Crystal, Symmetry, Case, Method, Remark, Ionization potential [eV], measured
Pb₃S₂Se(101̄0) surface, No. 164, 7.3 Å thick, TPSS, -, 5.07, -
rutile ZnF2, P42/mnm, "(001) surface, 7.9 Å film", PW91, -, 7.76, -
MoSSe, No. 62, "2D sheet, 1L", r²SCAN+D3(BJ), -, 5.80, -
CaCdI₄, No. 10, "2D sheet, 4L", PBE+D3, -, 6.32, -
calcium fluoride(111) surface, No. 225, 15.6 Å thick, DFT-PBEsol, -, 8.10, "CaF2 (Fm-3m): ionisation energy 11.96 eV (printed as work function, counted from valence band top)"
InAlO3, C2/m, "(100) surface, 6.3 Å film", PBE+D3(BJ), -, 6.80, -
PbZnO₂, No. 99, "2D sheet, 3L", DFT (LDA), doubtful, 4.43, -
Ga₃P₂As(010) surface, No. 44, 17.8 Å thick, SCAN, -, 5.36, -
TlF-I, P4/nmm, "sheet, 2 layers", DFT (LDA), -, 5.93, -
NbOBrI, C2, "sheet, 2 layers", PBE+D2, -, 5.51, -
GeP, C2/m, "sheet, 2 layers", HSE06@PBE, -, 5.11, -
ordered GeTe₀.₂₅Se₀.₇₅, -, 2D sheet, DFT-PBE, -, 4.43, -
In2GaAl2As5, R3m, "(11-20) surface, 8.3 Å film", DFT-r2SCAN, -, 5.37, -
beta-Si3N4, P63/m, "(0001) surface, 7.3 Å film", DFT-PBE, -, 5.77, -
hafnium silicate(010) surface, No. 65, 6.5 Å thick, HSE06@PBE, -, 8.63, -
Mg3ZnO4, P4/mmm, "(110) surface, 6.4 Å film", PBE+D3(BJ), -, 4.81, -
CaCd2As2, P-3m1, "(11-20) surface, 4.4 Å film", DFT-PBEsol, -, 4.73, -
sodium sulfate-V(010) surface, -, 9.5 Å thick, WC, -, 6.35, -
BiCuSeO(100) surface, No. 129, 7.9 Å thick, RPBE, -, 4.13, -
ordered W₀.₅Mo₀.₅S₂, No. 6, "2D sheet, 4L", DFT-PBE, doubtful, 5.24, -
SrSnSe2, R-3m, "(11-20) surface, 4.4 Å film", HSE06@PBE, -, 4.89, -
InGaS₃(010) surface, No. 9, 13.3 Å thick, DFT-PBEsol, -, 5.98, -
Ge2SSe, P21/m, "sheet, 2 layers", optB88-vdW, -, 4.87, "Ge2SSe (alloy, Pnma): ionisation energy 5.6 eV (XPS)"
stishovite (SiO2), P42/mnm, "(001) surface, 6.7 Å film", DFT-PBEsol, -, 6.83, SiO2 (amorphous): ionisation energy 9.4 eV